{"compound": "triclinic C10H6Cl2N2O4", "space_group": "P-1", "system": "+2% biaxial strain in the (001) plane", "method": "HSE06+D3(BJ)", "remark": "doubtful: the cell isn't fully relaxed", "mean atomic volume [A^3/atom]": 12.2, "experiment": "unstrained C10H6Cl2N2O4 (P-1): volume 12.06 Å³/atom (200 K, diffraction)"}